DFT results

Q: What does HSE06 give for 1T-palladium ditelluride?
A: The density of states within about 0.4 eV of the Fermi level is 0.394 states/eV per atom.

Task: estimate the HSE06 result for S on the Te site (S$_\text{Te}$) (site 1 of 7) in Hg$_3$Cd$_4$Te$_7$ (No. 8) (1 out of 21).
Answer: calculated widest gap near the Fermi level 0.601 eV and calculated gap between filled and empty levels 0.601 eV

Task: estimate the r2SCAN+D3(BJ) result for a two-dimensional (2D) nanosheet of ReMo$_2$SSe$_5$ (No. 8) (1-layer) (remark: doubtful: the average over energy may be far from the value at the Fermi level itself, and can even change the other way).
Answer: density of states within about 0.2 eV of the Fermi level 0.591 states/eV per atom

Q: What does PBEsol give for a (0001) slab of Zr$_3$NO (No. 148) (film 15.6 angstroms in thickness)?
A: The density of states within about 0.2 eV of the Fermi level is 0.574 states/eV per atom.

Task: estimate the LDA result for a film, in (001) orientation, of AlCu$_2$ (~11 Å thick).
Answer: work function 4.7 eV

Task: estimate the PBEsol result for matlockite-type BaFCl (No. 129).
Answer: volume 23 Å³/atom
When it is measured, the volume is 23.25 Å³/atom (diffraction).

Q: What does HSE06 give for the (001) surface of Na5BrI4 (I4/mmm) (15.8 Å film)?
A: The calculated band gap is 4.7 eV.

Q: What does PBEsol give for the (110) surface of CaSiN2 (I-42d) (9.2 Å film)?
A: The calculated band gap is 2.8 eV.
As measured, bulk CaSiN2 (orthorhombic, Pbca) has an optical gap of 4.16 eV (approximate value, diffuse reflection spectrum).